Cs2CaCoO4 (Pmn2_1, orthorhombic) by r²SCAN+U → maximum on-site magnetic moment 2.98 μ_B, μ_0M_s 0.00 T, energy gain of the FM state over the most stable alternative spin configuration -3 meV per magnetic atom
Cr2Te3 (P-31c) by DFT-r2SCAN → maximum on-site magnetic moment 3.37 μ_B, μ_0M_s 0.55 T, unsigned degree of spin polarisation at E_F 76 %, energy gain of the FM state over the most stable alternative spin configuration 34 meV per magnetic atom [measured: ordered moment = 2.6 μB (trigonal, Cr-deficient NiAs-type, for Cr, neutron diffraction), net moment = 0.8 μB/atom (from magnetisation measurements)]
YbNi2H6 (P6/mmm, hexagonal) by DFT-r2SCAN → maximum on-site magnetic moment 0.33 μ_B, μ_0M_s 0.00 T, unsigned degree of spin polarisation at E_F 0.0 %, energy gain of the FM state over the most stable alternative spin configuration -17.2 meV per magnetic atom
PbFe4S7 (P1, triclinic) by DFT-r2SCAN → maximum on-site magnetic moment 3.38 μ_B, μ_0M_s 0.00 T, energy gain of the FM state over the most stable alternative spin configuration -498 meV per magnetic atom
CsFeGeO4 (C2, monoclinic) by r²SCAN+U → maximum on-site magnetic moment 3.74 μ_B, μ_0M_s 0.00 T, energy gain of the FM state over the most stable alternative spin configuration -120.9 meV per magnetic atom
RbCo2O6 (Fd-3m) by DFT-r2SCAN → maximum on-site magnetic moment 1.00 μ_B, μ_0M_s 0.54 T, unsigned degree of spin polarisation at E_F 100 %, energy gain of the FM state over the most stable alternative spin configuration 105 meV per magnetic atom
Ag2XeF6 (Cmce, orthorhombic) by DFT-r2SCAN → maximum on-site magnetic moment 0.45 μ_B, μ_0M_s 0.00 T, energy gain of the FM state over the most stable alternative spin configuration -74 meV per magnetic atom
LuCo5Pd4 (I4/mmm, tetragonal) by DFT-r2SCAN (remark: the magnetic order is undecided) → maximum on-site magnetic moment 2.13 μ_B, μ_0M_s 0.87 T, unsigned degree of spin polarisation at E_F 69 %, energy gain of the FM state over the most stable alternative spin configuration 0.0 meV per magnetic atom